## Nb$_{5}$Si$_{3}$ (pentaniobium trisilicide) (I4/mcm)
PBEsol results
volume: 15.8 Å³ per atom
observed: volume = 16.03 Å³/atom (diffraction)

## alpha-pentatantalum trisilicide, -1% biaxial strain in the (001) plane
SevenNet-l3i5 (machine-learned potential) results
volume: 15.9 Å³ per atom
observed: unstrained Ta5Si3 (I4/mcm): volume = 15.44 Å³/atom (diffraction)

## AgCsF$_{2}$ (R-3m)
PET-MAD-S 1.6 (machine-learned potential) results
volume: 19.6 Å³ per atom

## O$_{4}$TiW (Pmn2$_{1}$), +1% biaxial strain in the (001) plane
PBEsol results
volume: 10.8 Å³ per atom

## SrBr$_{2}$ (strontium dibromide) (P4$_{2}$/mnm)
PET-OMAD-S (machine-learned potential) results
volume: 38.0 Å³ per atom
observed: SrBr2 (P4/n): volume = 32.22 Å³/atom (diffraction)

## AuNi$_{2}$PtSi$_{2}$ (P3m1), -0.5% biaxial strain in the (0001) plane
LDA results
volume: 13.4 Å³ per atom

## MgMnPt$_{4}$ (I4/mcm)
PBE results
volume: 16.2 Å³ per atom

## ordered InP$_{0.5}$As$_{0.5}$ (R3m), +2% uniaxial strain along [11-20]
MACE-MPA-0 (machine-learned potential) results
volume: 28.3 Å³ per atom